Computed values

Calculations on Ni3CuAg6Ru6 (Fmm2, #42) with SevenNet-l3i5 (machine-learned potential) yield a volume of 15 Å³/atom.
Calculations on Zn2CuRu (P4_2/mmc, #131) with PBEsol+DMFT yield a largest lasting moment of a d shell in the paramagnet of 0.429 μB, a largest instantaneous moment of a d shell of 1.463 μB and a mass enhancement of the quasiparticles of 1.381.
Calculations on ordered Hf0.75Ti0.25RhAs (Pm, #6) with PET-OMat-S (machine-learned potential) (remark: without LO-TO splitting) yield a top optical phonon of 260 cm-1.
With evGW@r2SCAN, we obtain for Ag2SrGeS2Se2 (P1, #1) (-1% biaxial strain in the (010) plane) a computed band gap of 1.3 eV.
With HSE06, we obtain for AlAgSeSO8 (C2/m, #12) (C2/m order with 0% unlike pairs) an energy relative to the Cm order of 2.067 meV/atom.
With MACE-MPA-0 (machine-learned potential), we obtain for Sr2LaTaO6 (R-3) a bulk modulus of 118 GPa.
Calculations on PdMn2Zr3 (P4/mmm, #123) with BEEF-vdW (remark: doubtful: the average over energy may be far from the value at the Fermi level itself, and can even change the other way) yield a density of states within about 0.2 eV of the Fermi level of 0.527 states/eV per atom.
Measurements on NaHSe (phase not stated) find a formation enthalpy of -27.8 kcal/mol (298 K). With optB88-vdW, we obtain for sodium hydrogen selenide (NaHSe) (P4mm, #99) an energy of formation of -0.6 eV/atom.
Calculations on Al2Cr3B2 (Cmmm, #65) (+1% biaxial strain in the (001) plane) with r²SCAN (remark: not the ground state) yield a lattice constant a of 2.963 Å, a lattice constant b of 17.29 Å, a lattice constant c of 2.936 Å, a density of 5.114 g/cm³, a mean distance to the nearest neighbour of 2.152 Å and a shortest distance from Al to its first shell of neighbours of 2.275 Å.
With PBEsol, we obtain for MgCd2Zn4Te7 (R3m) (at 1 GPa) a volume of 30 Å³/atom.
With rSCAN, we obtain for SiGe7 (P-4m2) (at 1.5 GPa) a volume of 22 Å³/atom.
Calculations on Pd3Rh2Fe2 (R3m, #160) with HSE06 yield a density of states within about 0.2 eV of the Fermi level of 0.496 states/eV per atom, a spin polarisation near the Fermi level of -40.53 % and a largest spin moment on one atom of 3.511 μB.
With N12, we obtain for Ga2ZnGeN4 (I-42m, #121) a shear modulus (Hill average) of 107.0 GPa, a Young's modulus (Hill average) of 269.5 GPa, an elastic constant C11 of 269.0 GPa, an elastic constant C12 of 138.7 GPa and an elastic constant C13 of 147.2 GPa.
With r²SCAN, we obtain for Nb6Cr5Ni (Immm) (-2.4% uniaxial strain along [001]) a volume of 15 Å³/atom.
With PBEsol, we obtain for Sb3Al5PAs7 (R3m, #160) an energy of formation of -0.1 eV/atom.
With PBEsol, we obtain for MnCoAl2 (P4/mmm) (on the lattice of MnCoZn2) a mean distance to the nearest neighbour of 2.557 Å and a mean distance from the Al site to its 12 nearest neighbours of 2.586 Å.
In experiments on USi3 (Pm-3m), the volume is 16.44 Å³/atom (diffraction). With OFR2, we obtain for USi3 (Pm-3m) a volume of 16 Å³/atom.
With PET-OMAD-S (machine-learned potential), we obtain for Ruddlesden-Popper Sr2SnO4 (I4/mmm) (-1% uniaxial strain along [110]) an energy relative to the unstrained cell of 0.680 meV/atom and a uniaxial stress, positive in tension of -1.474 GPa.
With r²SCAN, we obtain for ordered Hg0.4Zn0.6Te (R3m, #160) a volume of 31 Å³/atom.
Calculations on PtTa2S2Se4 (P3m1) with HSE06+D3(BJ) (remark: doubtful: it includes the strain energy of another functional's geometry) yield an energy of formation of -0.5 eV/atom.
Calculations on Ag3NO3Se (R3c, #161) (+1% uniaxial strain along [1-100]) with M06-SX yield a computed smallest direct gap of 2.350 eV.
Calculations on CsLiOsO4 (I-4) with SOGGA11-X yield a computed smallest direct gap of 4.304 eV.
Calculations on orthorhombic SnTi3 (at 4 GPa) with r²SCAN yield a longest distance from Sn to its first shell of neighbours of 3.023 Å and a change in volume of -2.968 %.
With PBEsol, we obtain for SnK2Cl4I2 (I4/mmm, #139) (on the lattice of Rb2SnCl4I2) a computed smallest direct gap of 1.194 eV.
Calculations on Nb2Li3S11 (C2/c, #15) with PBEsol yield a hole mass (harmonic mean over directions) of 1.361 m_e, a shear modulus (Hill average) of 6.12 GPa, a Young's modulus (Hill average) of 15.71 GPa, a Poisson's ratio (Hill average) of 0.283 and a longitudinal speed of sound in a polycrystal of 2.791 km/s.
With PBEsol, we obtain for Zn2PtY3 (P-3m1, #164) an energy of formation of -0.6 eV/atom.
Measurements on unstrained KTcO4 (scheelite, I41/a) find a = 5.654 Å (X-ray diffraction). With PBEsol, we obtain for scheelite-type potassium pertechnetate (-0.8% biaxial strain in the (001) plane) a lattice constant a of 5.609 Å, a lattice constant c of 12.68 Å, a density of 3.346 g/cm³, a mean distance to the nearest neighbour of 1.890 Å, a shortest distance from O to its first shell of neighbours of 1.712 Å and a longest distance from O to its first shell of neighbours of 1.712 Å.
Calculations on NbW3Co8 (P-4m2) with LDA yield a net moment of 0.0 μB/atom.
With PET-OMat-S (machine-learned potential), we obtain for Ta7Ge (Pm-3, #200) a volume of 18 Å³/atom.
With r2SCAN+rVV10, we obtain for CrCa2O3I (P4/nmm, #129) an energy of formation of -2.7 eV/atom.
Calculations on LiC2N3 (Cmcm, #63) with LDA yield a hole mass (harmonic mean over directions) of 1.984 m_e.
With r2SCAN+rVV10, we obtain for NbSn3S2Se6 (P2/m) (-1.5% uniaxial strain along [001]) a lattice constant a of 6.142 Å, a lattice constant b of 3.709 Å, a lattice constant c of 13.08 Å, a density of 5.501 g/cm³, a mean distance to the nearest neighbour of 2.604 Å and a shortest distance from S to its first shell of neighbours of 2.575 Å.